{"formula": "Ba2In2O5 (barium indium oxide)", "sg": "P4/mmm, No. 123", "case": "Ge incorporated on the In sublattice (Ge_In), 12.5% Ge", "xc": "hybrid DFT (HSE06)", "computed widest gap near the Fermi level [eV]": 0.923, "computed gap between filled and empty levels [eV]": 0.000, "observed": "Ba2In2O5 (Ima2): optical gap 2.94 eV (at an unstated temperature, by diffuse reflectance spectroscopy, on a polycrystal)"}
{"formula": "Sc2Te3", "sg": "R-3", "case": "(10-10) surface, 8.1 Å film", "xc": "hybrid DFT (HSE06)", "computed band gap [eV]": 1.1}
{"formula": "MgHf4In5", "sg": "P4/mmm, No. 123", "case": "(101) surface plane, 9.2 Å film", "xc": "hybrid DFT (HSE06)", "work function [eV]": 3.8}
{"formula": "ordered In0.2Al0.8As0.6Sb0.4", "sg": "C2, No. 5", "xc": "MVS", "mean electron mass [electron masses]": 0.34}
{"formula": "Hf2TaGe2", "sg": "P4/mbm", "case": "neutral Ge vacancy, 30-atom cell", "xc": "DFT-PBEsol", "density of states within about 0.4 eV of the Fermi level [states/eV per atom]": 0.561}
{"formula": "CdZn5SeTe5", "sg": "P3m1, No. 156", "case": "neutral interstitial Cu atom (Cu_i), 36-atom cell, from the pure elements", "xc": "r2SCAN+D3(BJ)-ATM", "defect formation energy [eV]": 2.5}
{"formula": "HfTiN", "sg": "P3m1, No. 156", "case": "(11-20) surface plane, 15.5 Å film", "xc": "r2SCAN+SOC", "work function [eV]": 3.2}
{"formula": "PdPtGe", "sg": "P63mc, No. 186", "case": "(10-10) surface plane, 7.1 Å film", "xc": "DFT (r2SCAN)", "work function [eV]": 4.6}
{"formula": "ordered Hf2Ir2CoNiAl0.5Ga1.5", "sg": "Fmm2, No. 42", "xc": "DFT-PBEsol", "density of states within about 0.4 eV of the Fermi level [states/eV per atom]": 0.534, "spin polarisation near the Fermi level [%]": 8.67, "largest spin moment on one atom [μB]": 1.019, "energy of mixing from Hf2Ir2CoNiAl2 and Hf2Ir2CoNiGa2 in the P-4m2 structure [meV/atom]": -1.617}
{"formula": "IrNi3CuAl5", "sg": "P4mm, No. 99", "case": "(110) surface plane, 6.2 Å film", "xc": "DFT-PBEsol", "surface energy [J/m²]": 1.8}
{"formula": "VCoNi2Si5", "sg": "Imm2, No. 44", "xc": "PET-OMat-S (machine-learned potential)", "shear modulus (Hill average) [GPa]": 55.58, "Young's modulus (Hill average) [GPa]": 148.8, "Poisson's ratio (Hill average)": 0.339, "longitudinal speed of sound in a polycrystal [km/s]": 6.668, "transverse speed of sound in a polycrystal [km/s]": 3.294, "elastic Debye temperature [K]": 465.3}
{"formula": "Sc6ReO12", "sg": "R-3, No. 148", "case": "(11-20) surface plane, 9.2 Å film", "xc": "DFT (r2SCAN)", "electron affinity [eV]": 2.3}